Computed values

tetragonal Al2NP (P-4m2) by revPBE (remark: without LO-TO splitting) -> ω_max(Γ) 503 cm⁻¹
monoclinic SiGe (Cm), ε_biax = +1.6% in the (010) plane, all other strains zero by Tersoff (force field) (remark: without LO-TO splitting) -> ω_max(Γ) 491 cm⁻¹ [measured: Si0.5Ge0.5 (diamond-type random alloy, Fd-3m): highest zone-centre phonon 490 cm⁻¹ (film, 300 K, Raman scattering)]
sulvanite Cu3VS4 (P-43m) by WC (remark: without LO-TO splitting) -> ω_max(Γ) 447 cm⁻¹
trigonal Cd2Zn2Se2TeS (P3m1) by DFT-r2SCAN (remark: without LO-TO splitting) -> ω_max(Γ) 307 cm⁻¹
trigonal AlBNP (P3m1), ε_biax = +1% in the (0001) plane by DFT (LDA) (remark: without LO-TO splitting) -> ω_max(Γ) 861 cm⁻¹
monoclinic HfSi2GeO8 (Pm) by DFT-PBEsol (remark: without LO-TO splitting) -> ω_max(Γ) 1074 cm⁻¹
monoclinic Ge3Si (C2/m) by GFN1-xTB (tight binding) (remark: without LO-TO splitting) -> ω_max(Γ) 421 cm⁻¹
TaRuO4 (Cmmm) by CHGNet 0.3.0 (machine-learned potential) (remark: without LO-TO splitting) -> ω_max(Γ) 615 cm⁻¹
BaMnAsBi (I4/mmm) by DFT-PBE (remark: without LO-TO splitting) -> ω_max(Γ) 202 cm⁻¹
cubic SnSi3C4 (P-43m), +1% [111] uniaxial strain, lateral dimensions fixed by DFT-PBEsol (remark: without LO-TO splitting) -> ω_max(Γ) 774 cm⁻¹
orthorhombic KLaRu2O6 (Amm2), ε_biax = +1.2% in the (001) plane by DFT-PBEsol (remark: without LO-TO splitting) -> ω_max(Γ) 747 cm⁻¹
rhombohedral PbGeO3 (R32) by MACE-MPA-0 (machine-learned potential) (remark: without LO-TO splitting) -> ω_max(Γ) 638 cm⁻¹
cubic CaB6 (Pm-3m) by DFT-r2SCAN (remark: doubtful: differences from other cells or methods may come from unequal k-meshes, smearings or other settings; without LO-TO splitting) -> ω_max(Γ) 1282 cm⁻¹ [measured: highest zone-centre phonon 1279 cm⁻¹ (powder, Raman at ambient pressure)]
GaSe, sheet by DFT (LDA) (remark: without LO-TO splitting) -> ω_max(Γ) 313 cm⁻¹
hunchunite (Au2Pb), ε_biax = +2.4% in the (110) plane by DFT-r2SCAN (remark: without LO-TO splitting) -> ω_max(Γ) 170 cm⁻¹
CdI2-type PtSe2, at the lattice parameters of PtS2 by DFT (LDA) (remark: doubtful: it relaxed to a cell whose proportions differ from the given one's by over 8%; without LO-TO splitting) -> ω_max(Γ) 265 cm⁻¹